DFT results

When LaCoAl4 (space group Cmcm) is calculated with PBEsol+SOC, the density of states within about 0.4 eV of the Fermi energy is 0.453 states/eV per atom. We ran HSE06 hybrid DFT on YGeTaO6 (space group P-31c) and found that its lattice constant a is 5.090 Å, its unit-cell edge length c is 9.721 Å, its density is 6.676 g/cm³ and its ⟨dNN⟩ is 1.952 Å. When WV3O8 (space group P2/m) is calculated with DFT (PBEsol), the computed energy band gap is 0.00 eV. We ran r2SCAN+D3(BJ) on C12H8AuN5O3 (space group C2) (biaxially strained by -0.75% in the (001) plane) and found that its lattice constant a is 25.97 Å, its b-axis length is 6.949 Å, its unit-cell edge length c is 3.592 Å, its density is 2.396 g/cm³, its ⟨dNN⟩ is 1.187 Å and its shortest C–X distance (X in the first shell) is 1.080 Å. When Sb2InSn (space group P4/mmm) (-3% biaxial strain in the (001) plane, other dimensions held) is calculated with r2SCAN-L, the mean biaxial stress (tension positive) is -5.359 GPa. When MnNiSn (space group P63/mmc) is calculated with DFT (PBEsol), the density is 8.947 g/cm³, the ⟨dNN⟩ is 2.552 Å, the lattice constant a is 4.312 Å, the unit-cell edge length c is 5.356 Å and the mean Sn-site bond distance (CN = 11) is 2.708 Å. When C4H9NO4Se (space group Pc) is calculated with rVV10, the hole effective mass (harmonic mean over directions) is 2.252 m0. We ran HSE06 hybrid DFT on Fe3Ir2PdNi6 (space group Pmm2) and found that its computed energy band gap is 0.00 eV. We ran DFT (PBEsol) on Au2HPSe4 (space group P1) and found that its V/N is 22.8 Å^3/atom. When CsAgZnSe2 (space group Cmme) is calculated with r2SCAN meta-GGA, the computed energy band gap is 2.31 eV. When elemental phosphorus (P) (space group Pa-3) (at a pressure of 4.5 GPa) is calculated with DFT-LDA, the computed energy band gap is 0.00 eV. In experiments on P (orthorhombic black phosphorus (A17), Cmce) at ambient pressure, the band gap is 0.35 eV. We ran MACE-MPA-0 (machine-learned potential) on SrTlO3 (space group Pm-3m) (keeping the BaTlO3 lattice) and found that its bulk modulus is 71 GPa. When InAl5As3P3 (space group P3m1) ([11-20] axis strained by -2.25%, remaining dimensions unchanged) is calculated with HSE06 hybrid DFT, the computed energy band gap is 1.04 eV. We ran SevenNet-0 (machine-learned potential) on EuGaGe (space group P63/mmc) and found that its V/N is 23.8 Å^3/atom. Measurements on it find a volume of 23.68 Å³/atom (292 K, diffraction). We ran r2SCAN-L on Hf2CN (space group P4/mmm) and found that its V/N is 12.0 Å^3/atom. When MnP-type ruthenium monophosphide is calculated with r2SCAN meta-GGA, the longest P–neighbour distance in the first coordination sphere is 2.749 Å. We ran SevenNet-l3i5 (machine-learned potential) on Ru4Ir5 (space group I4/mmm) and found that its Hill shear modulus is 123.4 GPa, its Young's modulus (Voigt–Reuss–Hill average) is 331.2 GPa, its elastic modulus C11 is 552.1 GPa, its elastic modulus C12 is 190.0 GPa, its elastic modulus C13 is 300.1 GPa and its elastic modulus C33 is 455.2 GPa. We ran rVV10 on C8H6Te2 (space group P2_1/c) and found that its Hill shear modulus is 5.66 GPa, its Young's modulus (Voigt–Reuss–Hill average) is 14.81 GPa and its Voigt-Reuss-Hill Poisson ratio ν_VRH is 0.308. When CoNi6AgAl8 (space group Cmmm) is calculated with PET-OMat-S (machine-learned potential), the V/N is 12.5 Å^3/atom. When Ca2YSbO6 (space group Fm-3m) is calculated with MACE-MPA-0 (machine-learned potential), the frequency of the lowest Γ-point optical mode (negative values denote imaginary frequencies) is -225.7 cm⁻¹. We ran r2SCAN meta-GGA on W4MoN5 (space group P-6m2) (biaxially strained by -1.5% in the (11-20) plane) and found that its out-of-plane strain normal to (11-20) is 1.098 %. When AlB2-type PuB2 (space group P6/mmm) (+3% uniaxial strain along [0001]) is calculated with r2SCAN meta-GGA (remark: not the ground state), the density of states within about 0.2 eV of the Fermi energy is 1.023 states/eV per atom, the avg. Fermi velocity vF is 2.367 10⁵ m/s, the spin polarisation near the Fermi level is 52.92 %, the highest spin magnetic moment among all atomic sites is 4.213 μB, the strain energy is 9.002 meV atom⁻¹ and the axial stress under uniaxial loading (tensile positive) is 8.056 GPa. We ran r2SCAN meta-GGA on dihafnium silicide (Hf2Si) (space group I4/mcm) (uniaxial strain ε = +1.5% along [100]) and found that its V/N is 18.6 Å^3/atom. We ran PBEsol+DMFT on W3VSe8 (space group P-6m2) and found that its max. long-lived d moment (PM state) is 0.593 μB, its maximum short-time (τ = 0) d-shell moment is 1.885 μB and its ratio of the quasiparticle effective mass to the band mass is 1.525. When Bi4As4Se8TeS3 (space group Pm) is calculated with PET-MAD-S 1.6+D3(BJ) (machine-learned potential), the V/N is 26.5 Å^3/atom. We ran DFT-LDA on LiO2Br (space group Cmcm) (on the lattice of LiO2Cl) and found that its computed minimum direct band gap is 2.098 eV. When Ti5CrN6 (space group C2/m) is calculated with SevenNet-0 (machine-learned potential) (remark: not the ground state), the Hill shear modulus is 105.7 GPa, the Young's modulus (Voigt–Reuss–Hill average) is 278.7 GPa, the Voigt-Reuss-Hill Poisson ratio ν_VRH is 0.318, the longitudinal sound speed in the polycrystalline material is 8.497 km/s, the transverse sound velocity vt of the polycrystalline aggregate is 4.393 km/s and the Debye temperature derived from elastic moduli is 691.8 K. When CoCuAl (space group F-43m) is calculated with optB88-vdW, the computed energy band gap is 0.00 eV. We ran r2SCAN+rVV10 on OsS2Br12 (space group C2/m) and found that its total magnetic moment per atom is 0.13 Bohr magnetons per atom. When post-perovskite MgGeO3 (space group Cmcm) (-0.5% biaxial strain in the (001) plane) is calculated with r2SCAN meta-GGA, the lattice constant a is 2.796 Å, the b-axis length is 9.288 Å, the unit-cell edge length c is 6.946 Å, the density is 5.336 g/cm³, the ⟨dNN⟩ is 1.928 Å and the shortest Ge–X distance (X in the first shell) is 1.903 Å. As measured, unstrained MgGeO3 (ilmenite, R-3) has a density of 4.97 g/cm³. We ran r2SCAN meta-GGA on HfTi7O16 (space group P1) and found that its computed minimum direct band gap is 2.799 eV. We ran r2SCAN meta-GGA on Ti3Mn2Pd (space group P4/mmm) and found that its V/N is 13.9 Å^3/atom.